| Formula | Symmetry | System | experimental value | Method | Remark | Result |
|---|---|---|---|---|---|---|
| reactant complex (RC) for WCl5 + SiH(OSiH3)3 → WHCl4 + SiCl(OSiH3)3 in the gas phase | - | doublet; second reactant: a molecular model of a hydride; surface modeled: silica | - | ωB97X-D3(BJ) | - | Si-Cl distance (bond that the reaction forms) 3.24 Å; Si-Cl Mayer bond order (bond that the reaction forms) 0.07 |
| LaSn | Cmcm | axes c < a < b | a = 4.763, b = 11.911, c = 4.409 Å (single crystal, single-crystal X-ray diffraction, on the paper's own axes) | RPBE | - | lattice constant a 4.871 Å; lattice constant b 12.134 Å; lattice constant c 4.500 Å |
| the gas-phase reaction Te(CF3)Cl → TeCl + CF3 | - | - | - | r2SCAN-D4//PBE0-D3(BJ) | spin-orbit coupling is treated only roughly | bond dissociation enthalpy at 298 K 185.9 kJ/mol |
| indium gallium zinc oxide | P2/m | Cr-for-Ga substitution, with its cations ordered, in its lowest form at each charge | - | DFT-r2SCAN | not checked against measurements | relaxation volume (charge 0) 0.9 Å³ |